Simulation summary

r2SCAN predicts that Li5Ti3O8 [F222] has a D_calc of 3.59 g/cc, an energy above the lowest-energy combination of other phases of 3 meV per atom and an atomisation energy per atom of 5.66 eV atom⁻¹.
r2SCAN+D4 gives N2Se2S4O4 [No. 1] a formation energy of -0.2 eV atom⁻¹.
r2SCAN+U+rVV10 gives Mn2IBrCl2 [No. 160] a mean atomic volume of 27 Å3/atom.
r2SCAN gives Na2Ag2F9 [No. 12] a theoretical smallest direct gap of 0.41 eV.
r2SCAN+rVV10 predicts that Na8Li25F33 [No. 139] has a rigidity modulus of 49 GPa and a modulus of elasticity of 118 GPa.
r2SCAN+U predicts that LaCr3O6 [R-3] has a largest atom-resolved magnetic moment of 2.44 μ_B, a magnetic polarization J of 0.00 T and an energetic preference for ferromagnetism over the lowest-lying alternative ordering of -40.3 meV per magnetic atom.
r2SCAN gives Lu2Ni6Zn11 [R32] a D_calc of 8.98 g/cc, an energy above the lowest-energy combination of other phases of 29 meV per atom, an atomisation energy per atom of 3.08 eV atom⁻¹ and a N(EF) of 0.60 per eV per atom.
r2SCAN+rVV10 gives Rb3LiPb2O6 [No. 12] a mean atomic volume of 16 Å3/atom.
r2SCAN predicts that RbTaO2(SeO4) [No. 11] has a magnetic moment per atom of 0.0 μ_B/atom.
PBE gives barium tetrafluoroborate [No. 12] a mean atomic volume of 13 Å3/atom. In the lab, it shows a volume of 12.61 Å³/atom (200 K, diffraction).
PBEsol+U+V predicts that Fe(BF4)F [No. 85] has a d-orbital contribution to the valence band maximum from PBEsol+U+V of 89 %, an average Hubbard interaction ⟨U⟩ by the linear-response (LR) method of 7.15 eV and a mean linear-response V (metal–ligand) of 1.33 eV.
r2SCAN gives Lu3Hf2Bi3 [No. 193] a D_calc of 12.48 g/cc, an energy above the lowest-energy combination of other phases of 196 meV per atom, an atomisation energy per atom of 4.56 eV atom⁻¹ and a N(EF) of 0.51 per eV per atom.
r2SCAN+rVV10 gives CuTcOCl3 [Pmmn] (remark: the magnetic order is undecided) a magnetic moment per atom of 0.0 μ_B/atom.
r2SCAN gives ThScPd [No. 62] a mean atomic volume of 24 Å3/atom.
r2SCAN predicts that NaCrSnO4 [No. 6] has a largest atom-resolved magnetic moment of 2.45 μ_B, a magnetic polarization J of 0.00 T and an energetic preference for ferromagnetism over the lowest-lying alternative ordering of -7 meV per magnetic atom.
r2SCAN gives Ba3HfRe2O9 [No. 65] a D_calc of 8.98 g/cc and an atomisation energy per atom of 6.30 eV atom⁻¹.